Calculated properties

## I4 K1 Sb1 (space group C2/m)
rev-vdW-DF2 results
volume: 42.6 Å3/atom

## ordered In₁.₅Al₀.₅NAs (space group P3m1)
r²SCAN results
cell parameter a: 3.790 Å
c: 12.84 Å
density ρ: 5.713 g/cm^3
avg. NN distance r_NN: 2.300 Å

## ordered Na₀.₇₅Li₀.₂₅S (space group Amm2)
vdW-DF3-opt2 results
volume: 24.5 Å3/atom

## Co3 Ga4 Mn1 (space group P4/mmm)
rMS-RPBEl results
net magnetization: 0.32 Bohr magnetons per atom

## Cr1 Ge1 Zr1 (space group I4/mmm)
r²SCAN results
remark: not the ground state; doubtful
DOS within ~0.2 eV of E_F: 0.547 states/eV per atom

## Cd1 Cu2 Se2 Si1 Te2 (space group Fmm2)
HSE results
volume: 25.4 Å3/atom

## Pd1 Sb3 Sc2 (space group P4̄m2), +1.5% biaxial strain in the (001) plane
SevenNet-l3i5 (machine-learned potential) results
remark: doubtful: it relaxed to a cell whose proportions differ from the given one's by over 8%
strain-induced change in total energy: 4.421 meV per atom
avg. in-plane stress (+ = tension): 2.066 GPa

## niobium(II) oxide (NbO) (space group Pm3̄m), +0.75% uniaxial strain along [111]
r²SCAN results
DOS within ~0.2 eV of E_F: 0.335 states/eV per atom
strain-induced change in total energy: 0.621 meV per atom
uniaxial normal stress (compression negative): 2.320 GPa

## ordered Ga₀.₂Al₀.₈As₀.₂Sb₀.₈ (space group Imm2)
r²SCAN results
volume: 28.1 Å3/atom

## ordered WAl₀.₅In₀.₅S₄ (space group C2/m), C2/m order with 100% unlike pairs
r²SCAN results
effective mass of electrons: 0.74 m₀

## As1 N7 Ni4 (space group R3), on the lattice of Pd4AsN7
r²SCAN results
avg. NN distance r_NN: 1.557 Å
mean distance d_avg of the 6 nearest atoms from the Ni site: 2.289 Å

## NbRh2 (space group I4/mmm)
TM results
volume: 15.0 Å3/atom

## Cr1 N5 Zr4 (space group R3̄m)
GGA-PBEsol results
net magnetization: 0.20 Bohr magnetons per atom

## BaBiF6 (space group R-3m)
M11-L results
DOS within ~0.2 eV of E_F: 0.503 states/eV per atom

## orthorhombic AgCNS (space group Pnnm), +2% uniaxial strain along [001]
TASK results
computed energy gap: 3.68 eV
measured: AgCNS (C2/c): band gap 3.4 eV (powder, nanostructure, diffuse reflectance)

## Ca2 Cd1 Co3 (space group R3̄m), spins 120° order
HISS results
remark: doubtful
energy relative to the state initialized with parallel spins: 132.4 meV per Co atom